tetragonal BiCoO3 (P4mm): theory against experiment

Néel temperature. Calculations give 354 K with r2SCAN+U fit to orders, Monte Carlo, 381 K with r2SCAN+U+rVV10 fit to orders, Monte Carlo and 438 K with DFT-r2SCAN. Experiment gives 470 K (perovskite, approximate, C-type order).

Band gap. Calculations give 0.80 eV with DFT-PBE, 2.88 eV with DFT-HSE06, 1.60 eV with DFT-r2SCAN, 1.56 eV with r2SCAN+rVV10, 2.12 eV with r2SCAN+U and 2.08 eV with r2SCAN+U+rVV10. In the lab it is 1.7 eV (tetragonal perovskite, powder, soft X-ray emission and absorption).